Calculations on NaO2V in C2/m, No. 12 (on the lattice of NaCrO2) with HSE yield a largest atomic spin magnetic moment of 1.535 Bohr magnetons. In the lab, unstrained NaO2V (C2/m) shows an ordered moment of 0.98 μB (powder, for V).

With PBE+U, we obtain for Mn2BiSb3O8 in Ama2 a largest atomic spin magnetic moment of 4.600 Bohr magnetons.